GaBAl10N12 (P1) by PBE -> hole mass (harmonic mean over directions) 0.711 m_e, energy of mixing from GaAl5N6 and BAl5N6 in the Cm structure 12.30 meV/atom
GaIn3N4 (No. 6) by SevenNet-0 (machine-learned potential) -> volume 14.9 Å³/atom
As3Ga2In3P2 (No. 160) by PET-OMAD-S (machine-learned potential) -> elastic constant C44 26.35 GPa, Poisson's ratio (Hill average) 0.286, Vickers hardness (empirical estimate) 4.595 GPa, longitudinal speed of sound in a polycrystal 4.444 km/s, transverse speed of sound in a polycrystal 2.434 km/s, elastic Debye temperature 276.6 K
Ge2SeSnTe2 (No. 156), bromine on the selenium site, substituted fraction x = 1/4 by r²SCAN+rVV10 (remark: doubtful: it includes the strain energy of another functional's geometry) -> substitution energy 0.50 eV
W2MoSi6 (C222), (001) surface, 13.2 Å film by PBE (remark: doubtful: it includes the strain energy of another functional's geometry) -> surface energy 1.97 J/m2
AsNi (No. 36) by LDA -> density of states within about 0.4 eV of the Fermi level 0.561 states/eV per atom
CoW (No. 187), (11-20)-oriented surface, slab thickness = 6.7 Å by MACE-MPA-0 (machine-learned potential) -> surface energy 2.70 J/m2
Cd4S3Se (No. 156), neutral interstitial sulfur, supercell size: 32 atoms, reference: pure elements by PBEsol (remark: doubtful: it includes the strain energy of another functional's geometry) -> defect formation energy 1.13 eV
Si by rev-vdW-DF2 -> volume 20.3 Å³/atom; vs experimental value: volume 20.02 Å³/atom (298 K, diffraction)
PtZnZr4 (No. 12), (100)-oriented surface, slab thickness = 10.9 Å by PBEsol -> work function 3.91 eV
Ba2CaB2O6 (C2/m), (100) surface, 4.2 Å film by PBE+D3(BJ) (remark: doubtful: it includes the strain energy of another functional's geometry) -> surface energy 1.21 J/m2
HfTiSi4 (Amm2), Ga substituting for Si (site 3 of 4), 12.5% Ga by optB88-vdW -> density of states within about 0.4 eV of the Fermi level 0.258 states/eV per atom